Calculated properties

Formula & Symmetry & Case & Functional & Remark & Volume [Å³ per atom] & experiment \\
\hline
IrSn$_2$ intermetallic & C2/m, No. 12 & - & DFT-PBEsol & - & 20.4 & IrSn2 (Fm-3m): volume = 21.22 Å³/atom (diffraction) \\
tantalum phosphide (TaP) & I4$_1$md, No. 109 & under biaxial strain of +1.5% in the (100) plane & SCAN & - & 15.8 & - \\
KScSSe & R3m, No. 160 & - & SCAN+rVV10 & - & 24.2 & - \\
C$_2$P$_4$O$_4$Se$_3$ & C2/c, No. 15 & - & r2SCAN+D4 & - & 19.6 & - \\
tin cadmium telluride (Sn$_4$CdTe$_5$) & I4, No. 79 & - & DFT-PBEsol & - & 30.0 & - \\
FeRh$_3$Ni$_3$ intermetallic & I4mm, No. 107 & - & DFT-PBEsol & - & 12.0 & - \\
Hf$_2$NbSn intermetallic & Cmcm, No. 63 & - & r2SCAN+SOC & - & 20.5 & - \\
ScPtCuZn intermetallic & F$\bar{4}$3m, No. 216 & - & DFT-r2SCAN & - & 15.3 & - \\
manganese iron copper telluride (MnFeCu$_2$Te$_4$) & P$\bar{4}$2m, No. 111 & - & DFT-r2SCAN & - & 25.7 & - \\
Y2Au2In & P4/mbm & - & DFT-r2SCAN & - & 23.4 & - \\
iridium germanide (IrGe) & Pnma, No. 62 & P = 3 GPa & PET-OMAD-S (machine-learned potential) & - & 15.1 & IrGe (Pnma) at ambient pressure: volume = 15.37 Å³/atom (diffraction) \\
yttrium nickel boride (YNi$_4$B) & P6/mmm, No. 191 & under biaxial strain of +1% in the (0001) plane & DFT-r2SCAN & - & 12.3 & - \\
FePt$_5$ intermetallic & P4/mmm, No. 123 & - & DFT-r2SCAN & doubtful & 14.9 & - \\
hafnium chromium nitride (Hf$_4$CrN$_5$) & R$\bar{3}$m, No. 166 & - & DFT-r2SCAN & - & 11.0 & - \\
CrRh$_6$Sn intermetallic & P4/mmm, No. 123 & - & DFT-r2SCAN & - & 14.5 & - \\
RbLi2BrCl2 & Immm & +1.6% uniaxial strain along [010] & DFT-HSE06 & - & 25.0 & - \\
Ni$_3$Ga intermetallic & I4/mmm, No. 139 & - & DFT (LDA) & - & 10.7 & - \\
ordered Mg$_{0.2}$Cd$_{0.4}$Zn$_{0.4}$O & C222, No. 21 & - & DFT-r2SCAN & - & 13.5 & - \\
C5H5ClIAs & P21/m & - & PBEsol+D3(BJ) & - & 14.9 & - \\
Ca2TaPt4Si3 & P-4m2 & - & PET-OMat-S (machine-learned potential) & - & 18.3 & - \\
cubic Na$_3$SbSe$_4$ & I$\bar{4}$3m, No. 217 & - & DFT-PBEsol & - & 25.3 & volume = 26.38 Å³/atom (diffraction) \\
RbNaLiNiO$_2$ & I$\bar{4}$m2, No. 119 & - & DFT-PBEsol & - & 15.2 & - \\
CeRu2CP & Cmcm & - & DFT-r2SCAN & - & 15.0 & - \\
Hf$_2$Co intermetallic & I4/mcm, No. 140 & - & SevenNet-0 (machine-learned potential) & - & 17.9 & - \\